At the WC level, tetragonal Ru2PtAgAl in I4mm, tetragonal (+1.5% axial strain in the [110] direction) shows a volume of 14.6 Å³/atom.
According to GGA-PBE, orthorhombic Ba2YCo4O8 in Cmmm, orthorhombic has a density of 6.006 g/cm³, a mean distance to the nearest neighbour of 2.043 Å, a lattice constant a of 3.800 Å, a lattice constant b of 26.42 Å, a lattice constant c of 4.006 Å and a mean distance from the Co site to its 4 nearest neighbours of 1.925 Å.
According to GGA-PBE, GaAlBAs3 in P3m1 has an energy of formation of -0.09 eV/atom.
According to GGA-PBEsol, monoclinic SiGe2N4 in P21/m, monoclinic (+3% (010) biaxial strain, out-of-plane dimension fixed) has a mean electron mass of 0.30 m_e.
At the r²SCAN level, monoclinic Nb2TiMoO8 in Cm, monoclinic (remark: not the ground state) shows a net moment of 0.25 μB/atom.
At the DFT-LDA level, orthorhombic In2GaP3 in Imm2, orthorhombic shows a density of 4.727 g/cm³, a mean distance to the nearest neighbour of 2.401 Å, a lattice constant a of 4.013 Å, a lattice constant b of 12.05 Å, a lattice constant c of 5.697 Å and a mean distance from the P site to its 4 nearest neighbours of 2.464 Å.
At the LAK level, monoclinic Pt3NiSi4 in Pm, monoclinic (biaxially strained by +2% in the (010) plane) shows a density of states within about 0.2 eV of the Fermi level of 0.279 states/eV per atom.
According to r²SCAN, RbKCa2F6 in Fm-3m has a volume of 17.5 Å³/atom.
In the lab, WSeS (P3m1) shows an optical gap of 1.84 eV (film, 1 layer, photoluminescence band centre). At the HSE06@PBE level, hexagonal WSeS in P-6m2, hexagonal (+2.4% (0001) biaxial strain, out-of-plane dimension fixed) shows a theoretical band gap of 0.95 eV.
In the lab, Ti (Im-3m) shows a volume of 17.68 Å³/atom (298 K, diffraction). According to DFT-LDA, β-Ti has a volume of 15.9 Å³/atom.
At the GGA-PBEsol level, rhombohedral RhCo in R-3m, rhombohedral shows a net moment of 0.00 μB/atom.
At the GGA-PBE level, monoclinic CoNi3Cu2Sn2 in Pm, monoclinic (remark: doubtful) shows a largest spin moment on one atom of 0.579 μB.
According to GGA-PBE, Nb6AsP5 in Cm (-1% uniaxial strain along [001]) has a longest distance from As to its first shell of neighbours of 2.609 Å and a mean transverse strain of 0.336 %.
According to GGA-PBE, monoclinic SnPtTe4 in P2/m, monoclinic has a volume of 29.5 Å³/atom.
At the GFN1-xTB (tight binding) level, hexagonal SnGe in P63/mmc, hexagonal shows an energy relative to the R-3m structure of -215.9 meV/atom.
As measured, unstrained SiC (cubic, F-43m) has a smallest direct gap of 6.0 eV (300 K). According to GGA-PBEsol, 2H-SiC in P63mc (-1.5% biaxial strain in the (0001) plane) has a theoretical smallest direct gap of 4.052 eV.
Measurements on LiO (P63/mmc) find a volume of 8.37 Å³/atom (diffraction). According to GGA-PBEsol, LiO in P-62m has a volume of 8.1 Å³/atom.
According to mBJ, ZrGeSiO6 in P2 (remark: doubtful) has a hole mass (harmonic mean over directions) of 3.930 m_e.
At the rev-vdW-DF2 level, Ti2PtNiSi2 in Pmn21 (+0.75% biaxial strain in the (010) plane) shows a theoretical band gap of 0.00 eV.
According to GGA-PBE, monoclinic Fe5Ni2Pt in Pm, monoclinic (at 6 gigapascals) has a net moment of 1.81 μB/atom.
At the GGA-PBE level, tetragonal CaPd2As2 in I4/mmm, tetragonal (biaxially strained by +1% in the (001) plane) shows a volume of 19.9 Å³/atom.
In the lab, ZrO2 (P42/nmc) shows a band gap of 5.8 eV (tetragonal). At the B3LYP level, tetragonal ZrO2 in P42/nmc, tetragonal shows a theoretical band gap of 6.05 eV.
At the PET-OMat-S (machine-learned potential) level, cubic ZrPd5 in F-43m, cubic shows a bulk modulus of 159 GPa.
According to GGA-PBE, theta-TaN (biaxially strained by -4.5% in the (0001) plane) has a density of states within about 0.2 eV of the Fermi level of 0.028 states/eV per atom, an energy relative to the unstrained cell of 121.2 meV/atom and a mean in-plane stress, positive in tension of -43.26 GPa.